Computed values

DFT-r2SCAN gives SrIrSi3 (I4mm) a volume of 18.2 Å³/atom.

r2SCAN+rVV10 predicts that C$_{12}$H$_{22}$Si$_2$ (P2$_1$/c) has a volume of 9.3 Å³/atom.

r2SCAN+rVV10 gives NaInZrBr$_6$ (P$\bar{3}$1c) a volume of 33.3 Å³/atom.

DFT-r2SCAN gives CaLaAu4Zn2 (P4/mmm) a volume of 20.9 Å³/atom.

r2SCAN+rVV10 gives Au3NbTe2Se2 (Cmm2) a volume of 28.4 Å³/atom.

DFT-r2SCAN predicts that Hf(SeO$_3$)$_2$ (P2$_1$/c) has a volume of 15.7 Å³/atom.

DFT-r2SCAN gives Ti$_3$Pt$_2$Au (P4/mmm) a volume of 15.8 Å³/atom.

DFT-r2SCAN gives LiNdSn (P6$_3$mc) a volume of 25.2 Å³/atom.

DFT-r2SCAN gives Rb$_2$Na$_2$SiO$_4$ (Pbca) a volume of 16.5 Å³/atom.

DFT-r2SCAN predicts that CaPd$_4$Sn$_6$ (I$\bar{4}$2m) has a volume of 22.6 Å³/atom.

DFT-r2SCAN predicts that TiCr3Ge2C2 (P3m1) has a volume of 12.3 Å³/atom.

DFT-r2SCAN predicts that Y2HfAlN (P4/mmm) has a volume of 20.0 Å³/atom.

DFT-r2SCAN predicts that Zr$_3$Rh$_9$Sn$_3$Si$_2$ (P$\bar{6}$2m) has a volume of 16.2 Å³/atom.

r2SCAN+U gives KW$_3$Cl$_9$ (P$\bar{3}$1m) a volume of 25.9 Å³/atom. Experimentally, it has a volume of 24.47 Å³/atom (293 K, diffraction).

DFT-r2SCAN gives Ca$_2$Ni$_3$Rh (R$\bar{3}$m) a volume of 15.6 Å³/atom.

r2SCAN+rVV10 predicts that elpasolite Cs$_2$NaTmBr$_6$ has a volume of 34.5 Å³/atom.

r2SCAN+rVV10 predicts that Hg$_3$In$_2$Se$_6$ (R3) has a volume of 28.8 Å³/atom.

DFT-r2SCAN predicts that Co$_{22}$B$_6$Sb (Fm$\bar{3}$m) has a volume of 9.9 Å³/atom.

DFT-r2SCAN gives RhOsO$_4$ (Cmmm) a volume of 10.6 Å³/atom.

DFT-r2SCAN predicts that Pd$_2$RhSe$_4$ (P$\bar{1}$) has a volume of 19.4 Å³/atom.

DFT-r2SCAN gives Ta$_3$W$_2$Rh (P4/mmm) a volume of 16.6 Å³/atom.

DFT-r2SCAN gives Ti$_2$Fe$_5$AlB$_2$ (P4/mbm) a volume of 10.8 Å³/atom.

DFT-r2SCAN gives La$_4$ScMg$_5$ (P4/mmm) a volume of 29.8 Å³/atom.

DFT-r2SCAN predicts that SrAu$_3$Sc$_4$O$_{12}$ (Im$\bar{3}$) has a volume of 12.1 Å³/atom.

DFT-r2SCAN gives MgRhAgIn (F$\bar{4}$3m) a volume of 17.0 Å³/atom.

DFT-r2SCAN predicts that LaAgGa$_3$ (I$\bar{4}$m2) has a volume of 20.4 Å³/atom.

r2SCAN+U+rVV10 predicts that Co$_2$PuCl$_8$ (P$\bar{1}$) has a volume of 22.5 Å³/atom.

DFT-r2SCAN predicts that Y$_3$Sc (P$\bar{6}$m2) has a volume of 31.5 Å³/atom.

DFT-r2SCAN gives 3C-BaRuO$_3$ a volume of 13.0 Å³/atom. As measured, BaRuO3 (R-3m) has a volume of 13.78 Å³/atom (diffraction).

r2SCAN+U gives CaLaCuGaO5 (Cm) a volume of 13.1 Å³/atom.

DFT-r2SCAN gives ordered MgGa$_{1.5}$Al$_{1.5}$ (Pmmm) a volume of 17.4 Å³/atom.

r2SCAN+rVV10 predicts that CsBiMnSe3 (Cmcm) has a volume of 31.3 Å³/atom.